Simulation summary

With DFT (LDA), we obtain for CaPt₃Cu₂ (space group P6/mmm, #191) a volume of 16 Å³/atom. With DFT-r2SCAN, we obtain for Y2Pt2Te (space group P-6m2) a volume of 26 Å³/atom. With BLYP, we obtain for Zr₂PtAl₃ (space group P3m1, #156) a volume of 19 Å³/atom. Calculations on Zn₂SSe (space group P3m1, #156) with AM05 yield a volume of 21 Å³/atom. Calculations on Ta₃In (space group P4/mmm, #123) (+2.4% uniaxial strain along [001]) with DFT-PBEsol yield a volume of 19 Å³/atom. Calculations on Mg₂HgCd₂S₅ (space group I-4m2, #119) (at 1.5 GPa) with DFT-r2SCAN yield a volume of 24 Å³/atom. Calculations on RbKO (space group R-3m, #166) with PET-OMat-S (machine-learned potential) (remark: doubtful: it relaxed to a cell whose proportions differ from the given one's by over 8%) yield a volume of 26 Å³/atom. With DFT-PBEsol, we obtain for Ag₂CdGeS₂Te₂ (space group C2, #5) a volume of 26 Å³/atom. With DFT (LDA), we obtain for Mg₄HgSTe₄ (space group R3m, #160) a volume of 31 Å³/atom. Calculations on La₃Bi₆SbAs₂ (space group C2/m, #12) (-0.5% biaxial strain in the (010) plane) with DFT-HSE06 yield a volume of 29 Å³/atom. With DFT-PBEsol, we obtain for Ti2Co3NiAl6 (space group I4mm) a volume of 13 Å³/atom. Calculations on MgZnO₂ (space group P-4m2, #115) (at 4.5 GPa) with rigid-ion Morse (force field) yield a volume of 12 Å³/atom. Calculations on BaCaAg₂Te₂F₂ (space group P4mm, #99) with r2SCAN-L yield a volume of 23 Å³/atom. With r2SCAN+D3(BJ)+SOC, we obtain for 3R-tungsten disulfide (space group R3m, #160) a volume of 18 Å³/atom. In the lab, it shows a volume of 17.74 Å³/atom (diffraction). Calculations on Ba₂SrO₃ (space group Immm, #71) (-1.5% uniaxial strain along [010]) with DFT-r2SCAN yield a volume of 20 Å³/atom. With DFT-PBEsol, we obtain for Ta₃W₆NbMo₂ (space group Immm, #71) a volume of 16 Å³/atom.